With DFT (PBE), we obtain for TiNb (No. 166) (external pressure of 10 GPa) a calculated band gap of 0.00 eV.
With HSE06 hybrid DFT, we obtain for KLiTe2 (No. 194) a calculated band gap of 0.75 eV.
Calculations on Pd2GeSi (P21/m) with DFT (PBE) yield a density of 8.209 g/cm³, a mean distance to the nearest neighbour of 2.480 Å, a lattice constant a of 5.738 Å, a lattice constant b of 3.513 Å, a lattice constant c of 6.295 Å and a β of the conventional cell of 90.00 °.
Calculations on Li2CoGe2O6 (Fdd2) with PBE+U yield an energy of formation of -2.10 eV per atom.
Calculations on α-quartz SiO2 (P3221) (+2% uniaxial strain along [0001]) with MACE-MPA-0 (machine-learned potential) yield an energy relative to the unstrained cell of 1.504 meV/atom and a uniaxial stress, positive in tension of 1.806 GPa.
Calculations on IrPd2Ni5Si8 (No. 6) (uniaxial strain ∥ [100]: -0.75%) with DFT (PBE) yield a longest distance from Ir to its first shell of neighbours of 2.911 Å and a mean transverse strain of 0.279 %.
Calculations on PtSeTe (No. 156) (uniaxial strain ∥ [11-20]: +2.4%) with PW91 yield a volume of 23.4 Å³ per atom.
Calculations on thiospinel CuTi2S4 (Fd-3m) (+1% biaxial strain in the (001) plane) with DFT (PBE) (remark: doubtful) yield a density of states within about 0.4 eV of the Fermi level of 0.484 states/eV per atom.
With r2SCAN+rVV10, we obtain for NaVPO5 (No. 15) (collinear AFM, moments changing sign from one (001) plane to the next) a largest spin moment on one atom of 0.980 μB.
Calculations on a sheet of SnO2 with HSE06@PBE yield an electron affinity of 5.31 eV.
With GFN1-xTB (tight binding), we obtain for GeSi9C4 (No. 8) (+0.5% (100) biaxial strain) a volume of 15.6 Å³ per atom.
With r2SCAN meta-GGA, we obtain for scandium aluminate (ScAlO3) (No. 8) (remark: doubtful: it includes the strain energy of another functional's geometry) an energy of formation of -3.45 eV per atom.
With PBE+D3(BJ), we obtain for InGa3S4 (No. 156) a bulk modulus of 34 GPa.
Calculations on InAlSb2 (P3m1) with DFT (PBEsol) yield a volume of 31.9 Å³ per atom.
Calculations on Si5CGe4 (I-4m2) (+1% biaxial strain in the (001) plane) with PET-OMAD-S (machine-learned potential) yield an energy relative to the unstrained cell of 1.775 meV/atom and a mean in-plane stress, positive in tension of 1.509 GPa.
With DFT (PBEsol), we obtain for Nb2IrCo5 (No. 38) a density of states within about 0.2 eV of the Fermi level of 0.875 states/eV per atom.
With GW (G0W0 from PBE), we obtain for rock salt barium telluride (No. 225) (uniaxial strain ∥ [001]: +2.4%) a calculated band gap of 2.68 eV.
Calculations on Cu (Fm-3m) (-1% biaxial strain in the (001) plane) with PET-OMAD-S (machine-learned potential) yield a volume of 11.3 Å³ per atom. As measured, unstrained Cu (Fm-3m) has a volume of 11.49 Å³/atom (180 K, diffraction).
With DFT (PBEsol), we obtain for MoP (P-6m2) (+1.2% biaxial strain in the (0001) plane) a lowest optical phonon at the zone centre (negative if imaginary) of 398.4 cm⁻¹.
Calculations on Mo3Fe3N (No. 227) (uniaxial strain ∥ [110]: -3%) with DFT (PBE) (remark: not the ground state; doubtful) yield a density of 9.411 g/cm³, a mean distance to the nearest neighbour of 2.204 Å, a shortest distance from Mo to its first shell of neighbours of 2.081 Å, a longest distance from Mo to its first shell of neighbours of 2.131 Å and a mean transverse strain of 1.241 %.
With DFT (PBEsol), we obtain for LiAgCl2 (P4/mmm) a mean electron mass of 0.33 electron masses.
With PBE+D3(BJ), we obtain for Ga4P2AsSb (P-42m) a lowest optical phonon at the zone centre (negative if imaginary) of 63.99 cm⁻¹.
Calculations on Ruddlesden-Popper strontium orthotitanate (+1.5% (100) biaxial strain) with DFT (PBEsol) yield a volume of 13.7 Å³ per atom. Experimentally, unstrained Sr2TiO4 (I4/mmm) has a volume of 13.58 Å³/atom (diffraction).
Calculations on Ni2Al (No. 164) (+1% (11-20) biaxial strain) with PET-OMAD-S (machine-learned potential) yield a volume of 11.3 Å³ per atom.